Simulation summary

HfOs [Pm-3m]
functional: GGA-PBEsol
incompressibility: 246 GPa

MoHfCP [P3m1]
functional: GGA-PBEsol
direction-averaged resistivity scaling figure of merit (ρ0λ): 17.91 10⁻¹⁶ Ω m²
in-plane ρ0 × λ (⊥ c): 12.70 10⁻¹⁶ Ω m²
c-axis resistivity–mean free path product: 99.32 10⁻¹⁶ Ω m²
Poisson's ratio from the Hill-averaged bulk and shear moduli: 0.263
longitudinal sound velocity vl (polycrystalline): 6.282 km/s
aggregate shear-wave velocity VS: 3.563 km/s

InPS4 [I-4]
functional: GGA-PBEsol
lattice constant a: 5.649 Å
c lattice constant: 8.962 Å
density: 3.182 g cm⁻³
mean NN distance: 2.124 Å
observed: a = 5.623, c = 9.058 Å (diffraction), density = 3.16 g/cm³ (tetragonal)

Rb4BrF3 [Pm-3m]
functional: GGA-PBEsol
density: 3.488 g cm⁻³
mean NN distance: 3.054 Å
lattice constant a: 6.109 Å
mean F–neighbor distance (6 nearest neighbors): 3.054 Å
mean Br–neighbor distance (6 nearest neighbors): 3.054 Å